MoPt2-type VNi₂ / PET-OMAD-S (machine-learned potential) / V/N 11.0 Å³/atom; vs experiment: volume 11.57 Å³/atom (diffraction)
rhombohedral LaSc₂BO₆ (No. 155) / DFT-PBE / theoretical density 4.546 g/cm³ / average nearest-neighbor distance ⟨d_NN⟩ 1.804 Å / lattice parameter a 5.284 Å / cell length c 15.21 Å / average distance from the Sc site to its 6 nearest neighbors 2.174 Å
GaP (F-43m), on the lattice of GaAs / RPBE+D3 / bulk modulus K 45 GPa; vs experiment: unstrained GaP (cubic, F-43m): bulk modulus 89 GPa
monoclinic MnFe₂CoNi₈ (No. 12), +1% strain applied along the [100] axis / MEAM (force field) / energy relative to the unstrained structure 0.779 meV atom⁻¹ / uniaxial stress (tension positive) 2.209 GPa
orthorhombic Pt₂GeSi (No. 26), ε_biax = -0.75% in the (001) plane / optB88-vdW / near-Fermi-level density of states (DOS, window half-width ≈ 0.2 eV) 0.251 states/eV per atom
trigonal Mo₂SSeTe₂ (No. 156) / r2SCAN+rVV10 / calculated band-gap energy 0.20 eV
orthorhombic Pb₂ZrTiO₆ (No. 25) / DFT (LDA) / CBM effective mass 0.31 m_0
Nb2MoSi6 (Immm) / DFT-PBEsol / near-Fermi-level density of states (DOS, window half-width ≈ 0.2 eV) 0.300 states/eV per atom
alpha-MnAs (P63/mmc) / AM05 / V/N 14.6 Å³/atom; vs experiment: MnAs (Pnma): volume 16.73 Å³/atom (diffraction)
SrHgPBr (Pmm2), +1% uniaxial strain along [010] / PBE+D3(BJ) / V/N 29.5 Å³/atom
tetragonal FeCo₄ (No. 139) / MEAM (force field) / V/N 11.3 Å³/atom
cubic SrTiO₃ (No. 221), ε_biax = +0.75% in the (001) plane / DFT (LDA) (remark: doubtful) / direction-averaged hole mass m_h (harmonic mean) 1.093 m_0
trigonal Cd₆S₃SeTe₂ (No. 156) / PET-OMAD-S (machine-learned potential) / bulk modulus K 50 GPa
Fe9PtSn2 (Cmmm), +3.6% uniaxial strain along [100], other dimensions held / DFT-PBEsol / near-Fermi-level density of states (DOS, window half-width ≈ 0.4 eV) 0.887 states/eV per atom / spin polarization near the Fermi level -42.27 % / maximum spin magnetic moment on a single atom 2.443 Bohr magnetons / uniaxial stress (tension positive) 8.609 GPa
hexagonal La2O3 (P-3m1) / TPSS / calculated E_g (direct) 4.159 eV; vs experiment: La2O3 (C-form, Ia-3): optical gap 5.6 eV (film, onset of strong absorption, UV absorption edge)
monoclinic Sn₆SSe₂Te₃ (No. 12), fixed Ge₆SSe₂Te₃ cell / DFT-PBEsol / average nearest-neighbor distance ⟨d_NN⟩ 2.781 Å / average distance from the Sn site to its 6 nearest neighbors 2.853 Å
tetragonal Mn₆PtNiN₂ (No. 123), ε_biax = +2.4% in the (001) plane / r2SCAN+rVV10 / near-Fermi-level density of states (DOS, window half-width ≈ 0.2 eV) 1.255 states/eV per atom / energy relative to the unstrained structure 23.67 meV atom⁻¹ / direction-averaged in-plane stress σ_ip (positive for tension) 15.04 GPa
rhombohedral Na₂Mn₃VO₈ (No. 166) / DFT-PBEsol / net spin moment 0.72 Bohr magnetons per atom
TaNbS5 (I4mm) / DFT-r2SCAN (remark: doubtful: it includes the strain energy of another functional's geometry) / ΔH_f -0.60 eV/atom
monoclinic GeSiO₄ (No. 3), uniaxially strained by -1.5% along [001], zero transverse strain / mBJ (remark: doubtful) / direction-averaged hole mass m_h (harmonic mean) 5.629 m_0
TaNbNi6 (Pmm2), +1.5% biaxial strain in the (100) plane, other dimensions held / WC / near-Fermi-level density of states (DOS, window half-width ≈ 0.2 eV) 0.674 states/eV per atom
rock-salt GeSe (Fm-3m), at 2 GPa / r2SCAN+SOC / V/N 21.5 Å³/atom; vs experiment: GeSe (Pnma) at ambient pressure: volume 22.91 Å³/atom (diffraction)
TiNiAs (Pnma) / DFT-PBE / maximum spin magnetic moment on a single atom 0.000 Bohr magnetons
rhombohedral InGa₂AlS₆ (No. 146) / HSE06@PBE / calculated band-gap energy 2.03 eV